Simulation summary

r²SCAN+rVV10 predicts that CaAl4O7 [C2/c] has a theoretical minimum direct energy gap of 4.73 eV.
HSE06+D3 gives monoclinic HgSeSO7 [#7] a theoretical minimum direct energy gap of 3.61 eV and a crystallographic density Dx of 4.93 g/cm3.
HSE06 gives chalcopyrite copper gallium ditelluride [#122] a theoretical minimum direct energy gap of 1.39 eV. Experiment gives it a band gap of 1.24 eV (300 K, p-type).
HSE06 gives LiSbO3 [R-3] a theoretical minimum direct energy gap of 5.10 eV.
HSE06 gives Ca3NF3 [Pm-3m] a theoretical minimum direct energy gap of 3.40 eV.
HSE06 gives tetragonal Rb2SbCl6 [#123] a theoretical minimum direct energy gap of 1.16 eV, a crystallographic density Dx of 2.89 g/cm3 and a ΔE vs. competing phases of 3 meV atom⁻¹.
HSE06 gives orthorhombic BaCu2Te2 [#62] a theoretical minimum direct energy gap of 1.23 eV.
r²SCAN gives trigonal ThCu2P2 [#164] a theoretical minimum direct energy gap of 0.70 eV.
HSE06 predicts that tetragonal BaPbTi2O6 [#107] has a theoretical minimum direct energy gap of 3.64 eV.
HSE06 predicts that KNaPo2 [P63/mmc] has a theoretical minimum direct energy gap of 0.45 eV.
HSE06+D3 gives Ga2SeS [R3m] a theoretical minimum direct energy gap of 2.19 eV, a crystallographic density Dx of 4.67 g/cm3 and a ΔE vs. competing phases of 10 meV atom⁻¹.
HSE06 gives rhombohedral Sc2CI2 [#166] a theoretical minimum direct energy gap of 1.93 eV.
HSE06 gives rhombohedral Na2Cd(CO3)2 [#148] a theoretical minimum direct energy gap of 5.79 eV.
HSE06 predicts that monoclinic K3AlS3 [#12] has a theoretical minimum direct energy gap of 4.06 eV.
r²SCAN+rVV10 predicts that TlPd2Se3 [R-3m] has a theoretical minimum direct energy gap of 0.63 eV.
r²SCAN+rVV10 gives CsBaInTe3 [C2/m] a theoretical minimum direct energy gap of 1.05 eV.
vdW-DF3-opt2 gives monoclinic Bi2InS4Cl [#12] a theoretical minimum direct energy gap of 1.58 eV.
HSE06 gives rhombohedral CsAcTe2 [#166] a theoretical minimum direct energy gap of 2.89 eV.
HSE06 predicts that rorisite (calcium chlorofluoride) has a theoretical minimum direct energy gap of 7.26 eV.
HSE06 gives lucabindiite (KAs4O6Cl) a theoretical minimum direct energy gap of 4.70 eV.
HSE06 predicts that monoclinic CaGeCl4 [#12] has a theoretical minimum direct energy gap of 4.16 eV.
HSE06 predicts that γ-tritin tetranitride has a theoretical minimum direct energy gap of 1.71 eV. As measured, it has a band gap of 1.55 eV (γ, spinel).
HSE06 predicts that monoclinic Li11Ta3O12F2 [#12] has a theoretical minimum direct energy gap of 4.43 eV.
r²SCAN gives rhombohedral Li3CaMnN3 [#148] a theoretical minimum direct energy gap of 1.53 eV. In experiments on it, the band gap is 1.19 eV (powder, diffuse reflectance).